{"compound": "monoclinic Be₃ZnO₃Se", "space_group": "Pm", "system": "+0.75% strain applied along the [100] axis", "method": "PBEsol", "longest distance from Se to its first shell of neighbours [Å]": 2.751, "mean transverse strain [%]": -0.200}
{"compound": "orthorhombic ordered InP₀.₄As₀.₆", "space_group": "Imm2", "system": "under biaxial strain of +1% in the (010) plane", "method": "GFN1-xTB (tight binding)", "remark": "without LO-TO splitting", "highest zone-center phonon [cm-1]": 336}
{"compound": "NaCl-type lithium hydride", "system": "-1.6% strain applied along the [111] axis", "method": "PBEsol+D3(BJ)", "remark": "without LO-TO splitting", "highest zone-center phonon [cm-1]": 715, "experiment": "unstrained LiH (Fm-3m): highest zone-centre phonon = 590.4 cm⁻¹ (zone-centre TO phonon)"}
{"compound": "trigonal AlB₅N₅P", "space_group": "P3m1", "method": "r2SCAN+D3(BJ)", "density of states within about 0.4 eV of the Fermi level [states/eV per atom]": 0.143}
{"compound": "orthorhombic MgZnSiO₄", "space_group": "I2₁2₁2₁", "system": "shear strain of +4.5% between the [010] and [100] directions", "method": "HSE06@PBE", "calculated smallest direct gap [eV]": 5.379}
{"compound": "monoclinic ordered Hf₀.₅Zr₀.₂₅Ti₀.₂₅N", "space_group": "Cm", "method": "PET-OMAD-S (machine-learned potential)", "lowest optical phonon at the zone centre (negative if imaginary) [cm⁻¹]": 128.9}
{"compound": "AlIn₄GaTe₃Se₃", "system": "two-dimensional crystal, both in-plane lattice constants changed by -0.75%", "method": "PBE", "remark": "doubtful", "electron affinity [eV]": 3.85}
{"compound": "Mn2STe", "space_group": "Pm", "method": "PET-OMat-S (machine-learned potential)", "remark": "doubtful: it relaxed to a cell whose proportions differ from the given one's by over 8%", "bulk modulus [GPa]": 27}
{"compound": "CuPt-ordered InP₀.₅As₀.₅", "method": "LDA", "remark": "without LO-TO splitting", "highest zone-center phonon [cm-1]": 311}
{"compound": "t-zirconium dioxide", "system": "+0.8% strain applied along the [100] axis", "method": "PBEsol", "energy relative to the unstrained cell [meV/atom]": 0.469, "uniaxial stress, positive in tension [GPa]": 1.861}
{"compound": "rhombohedral LuGa₂AlO₆", "space_group": "R3", "method": "PBE", "elastic constant C13 [GPa]": 94.92, "elastic constant C33 [GPa]": 262.2, "elastic constant C44 [GPa]": 73.38, "Poisson's ratio (Hill average)": 0.301, "longitudinal speed of sound in a polycrystal [km/s]": 6.397, "transverse speed of sound in a polycrystal [km/s]": 3.411}
{"compound": "γ-TiCu", "system": "4 GPa", "method": "EAM (force field)", "volume [Å³/atom]": 14.3, "experiment": "TiCu (P4/nmm) at ambient pressure: volume = 14.22 Å³/atom (diffraction)"}
{"compound": "hexagonal ordered Ti₂In₀.₅Al₀.₅N", "space_group": "P-6m2", "method": "TPSS", "density of states within about 0.2 eV of the Fermi level [states/eV per atom]": 0.494}
{"compound": "lead(II) chloride (PbCl₂)", "system": "two-dimensional crystal, uniaxial Δa/a0 = +1%, with a the shortest lattice vector", "method": "PET-OMAD-S (machine-learned potential)", "energy relative to the unstrained cell [meV/atom]": 0.221, "uniaxial stress, positive in tension [N/m]": 0.137}
{"compound": "rutile stannic oxide", "space_group": "P4₂/mnm", "method": "r²SCAN", "shear modulus (Hill average) [GPa]": 98.18, "Young's modulus (Hill average) [GPa]": 254.4, "experiment": "shear modulus = 98 GPa (polycrystal, 293 K), Young's modulus = 236 GPa (298 K)"}
{"compound": "rock-salt SnAs", "space_group": "Fm-3m", "method": "PW91", "volume [Å³/atom]": 24.5}